Calculated properties

With r²SCAN, we obtain for Cd2SnO4 (Pbam) a ΔE_f of -1.55 eV atom⁻¹.
Experiment gives GdRu2 (P63/mmc) a formation enthalpy of -65.1 kJ/mol (powder, direct synthesis calorimetry). Calculations on GdRu2 (P63/mmc) with r2SCANh yield a ΔE_f of -0.27 eV atom⁻¹.
In experiments on Ni2TiIn (Fm-3m), the formation enthalpy is -114 kJ/mol, or -0.295 eV per atom (by high-temperature direct reaction calorimetry). Calculations on Heusler Ni2TiIn with PBEsol yield a ΔE_f of -0.38 eV atom⁻¹.
Experimentally, GeS2 (P21/c) has a formation enthalpy of -125 kJ/mol (at 298 K, by fluorine bomb calorimetry). With vdW-DF2, we obtain for orthorhombic germanium disulfide a ΔE_f of -0.32 eV atom⁻¹.
Calculations on Na2ZnSn2S6 (Fdd2, orthorhombic) with BLYP yield a ΔE_f of -0.75 eV atom⁻¹.
Experimentally, Ti2Ga (P63/mmc) has a formation enthalpy of -117 kJ/mol (give or take 0.015, by high-temperature direct synthesis calorimetry). Calculations on Ti2Ga (P63/mmc, hexagonal) with vdW-DF-cx yield a ΔE_f of -0.43 eV atom⁻¹.
Calculations on perovskite gadolinium manganite with LDA yield a ΔE_f of -2.88 eV atom⁻¹.
In the lab, MgTi2O5 (Cmcm) shows a formation enthalpy of -2509 kJ/mol, or -3.251 eV/atom (298 K, NIST-JANAF thermochemical tables). With revPBE, we obtain for karrooite (MgTi2O5) (Cmcm) a ΔE_f of -2.85 eV atom⁻¹.
Experimentally, NH4Cl (β) has a formation enthalpy of -315.39 kJ/mol, or -0.5448 eV/atom (298 K). With SCAN, we obtain for ammonium chloride phase III a ΔE_f of -0.68 eV atom⁻¹.
Calculations on RbBa2P5O15 (Pc, monoclinic) with r²SCAN yield a ΔE_f of -2.63 eV atom⁻¹.
Experiment gives HfMo2 (Fd-3m) a formation enthalpy of -19.2 kJ/mol (powder, high-temperature direct synthesis calorimetry). Calculations on HfMo2 (Fd-3m, cubic) with r²SCAN yield a ΔE_f of -0.17 eV atom⁻¹.
In experiments on Nb5Si3 (I4/mcm), the formation enthalpy is -486 kJ/mol (298 K). With LDA, we obtain for Nb5Si3 (I4/mcm) a ΔE_f of -0.72 eV atom⁻¹.
With optB88-vdW, we obtain for tetragonal europium orthovanadate (I41/amd, tetragonal) a ΔE_f of -2.99 eV atom⁻¹.
Experiment gives Y5Pb3 (P63/mcm) a formation enthalpy of -518.4 kJ/mol (high-temperature direct synthesis calorimetry). Calculations on Y5Pb3 (P63/mcm, hexagonal) with PBE yield a ΔE_f of -0.60 eV atom⁻¹.
Calculations on TiBe12 (titanium beryllide) (I4/mmm, tetragonal) with r2SCAN+D3 yield a ΔE_f of -0.16 eV atom⁻¹.
In experiments on GdC2 (I4/mmm), the formation enthalpy is -25 kcal/mol (298 K). With optB86b-vdW, we obtain for tetragonal gadolinium dicarbide a ΔE_f of -0.29 eV atom⁻¹.